Q: What does PET-OMAD-S (machine-learned potential) give for the Sr-Mg-Cu compound Sr2MgCu (#99)?
A: The lowest Γ-point phonon frequency excluding acoustic modes (imaginary reported as negative) is 50.53 cm-1.

Q: What does rVV10 give for Y2AsPSe8 (#5)?
A: The avg. NN distance at the Y site (6 neighbors) is 2.974 angstrom.

Task: estimate the TPSS result for B2 LiPd ((111) plane strained biaxially by +3%).
Answer: volume 13.5 Å3/atom
Measurements on unstrained LiPd (Pm-3m) find a volume of 13.31 Å³/atom (diffraction).

Q: What does PET-OMat-S (machine-learned potential) give for Y4Fe4BC3 (#107)?
A: The volume is 15.2 Å3/atom.

Q: What does DFT (LDA) give for InGa3Te3Se (#156) ((0001) plane strained biaxially by +0.75%)?
A: The volume is 29.0 Å3/atom.

Task: estimate the r²SCAN+D3(BJ)-ATM result for alpha-cristobalite gallium orthophosphate.
Answer: volume 13.5 Å3/atom
In the lab, GaPO4 (C2221) shows a volume of 13.89 Å³/atom (diffraction).

Task: estimate the DFT-PBEsol result for α-PbO2 (Pbcn) (+2.4% shear strain between [001] and [100]).
Answer: strain-induced change in total energy 1.195 meV per atom and shearing stress 1.162 GPa

Q: What does PET-MAD-S 1.6+D3(BJ) (machine-learned potential) give for CaMgBiCl (R-3m)?
A: The second-order elastic constant C44 is 27.94 GPa and the Poisson's ratio (Voigt–Reuss–Hill average) is 0.281.